Computed values

1. rhombohedral GaBAs2 (space group No. 160): HSE06@PBE (remark: doubtful: the step to a band edge, which was taken from another method's bands, may not hold here) computed electronic band gap 0.99 eV
2. antifluorite Li2S (space group Fm-3m), +3% biaxial strain in the (110) plane: PET-MAD-S 1.6 (machine-learned potential) minimum optical phonon frequency ω_min at the Γ point (imaginary modes negative) 276.4 cm⁻¹
3. tetragonal Ti2WAl5 (space group No. 123): PBEsol V/N 15.4 Å³/atom
4. tetragonal ordered Hf0.25Zr0.5Ti0.25N (space group No. 119): r2SCAN minimum optical phonon frequency ω_min at the Γ point (imaginary modes negative) 131.4 cm⁻¹
5. trigonal BeZnS2 (space group No. 156), -3% biaxial strain in the (0001) plane: HSE06@PBE computed minimum vertical band gap 4.255 eV
6. tetragonal Hf2ZrNbN4 (space group No. 119): PBE computed electronic band gap 0.00 eV
7. Cu3Au-type ScPt3: WC density of electronic states g(E) within roughly 0.2 eV on either side of the Fermi level 0.667 states/eV per atom
8. tetragonal ordered ZnS0.5Te0.5 (space group No. 115), +2.4% biaxial strain in the (001) plane: PET-OMat-S (machine-learned potential) V/N 25.2 Å³/atom
9. Pt2Si (space group I4/mmm), +1.5% biaxial strain in the (001) plane: PET-MAD-S 1.6 (machine-learned potential) (remark: doubtful) strain energy per atom 3.902 meV/atom, average in-plane stress (tensile positive) 3.031 GPa
10. HfZrCSi (space group P4/mmm): r2SCAN (remark: without LO-TO splitting) highest-frequency Γ mode without LO–TO splitting 467 cm⁻¹
11. half-Heusler LiZnN: PBEsol Hill-averaged Poisson ratio 0.204, longitudinal acoustic velocity (polycrystalline average) 7.076 km/s, transverse sound velocity v_t of the polycrystalline aggregate 4.314 km/s, Debye temperature derived from elastic moduli 668.4 K
12. cubic ZnSe, +2.4% biaxial strain in the (001) plane, other dimensions held: Stillinger-Weber (force field) (remark: without LO-TO splitting) highest-frequency Γ mode without LO–TO splitting 325 cm⁻¹; vs observed: unstrained ZnSe (zinc blende, F-43m): highest zone-centre phonon = 205 cm⁻¹ (powder, 300 K, Raman scattering)